Computed values

CaS (calcium sulphide) (#216) | PBE | energy relative to the rocksalt structure 264.4 meV/atom
AlMn2Nb (#225), +1% biaxial strain parallel to (001), zero out-of-plane strain | PBEsol | density of states within about 0.2 eV of the Fermi level 0.789 states/eV per atom | mean Fermi velocity 2.218 10⁵ m/s | spin polarisation near the Fermi level -96.22 % | largest spin moment on one atom 1.156 μB
CoKO2 (#82), biaxially strained by -0.75% in the (001) plane | PET-OMat-S (machine-learned potential) | volume 15.7 Å³/atom; vs experiment: unstrained CoKO2 (P4/nmm): volume = 14.36 Å³/atom (diffraction)
ordered Mg0.8Cd0.2O (#71) | PBE (remark: doubtful: the cell isn't fully relaxed) | formation energy -2.28 eV/atom
PtCu3 (Pm-3m) | PBE | density 12.36 g/cm³ | mean distance to the nearest neighbour 2.637 Å | lattice constant a 3.729 Å | mean distance from the Cu site to its 12 nearest neighbours 2.637 Å; vs experiment: a = 3.682 Å (ordered Cu3Au type)
CuTe2Cl, isolated sheet | PBEsol | electron affinity 4.16 eV
NbW4C5 (P-6m2) | LDA | density of states within about 0.2 eV of the Fermi level 0.262 states/eV per atom
LiAg2Pb (Fm-3m) | PET-MAD-S 1.6 (machine-learned potential) | volume 19.6 Å³/atom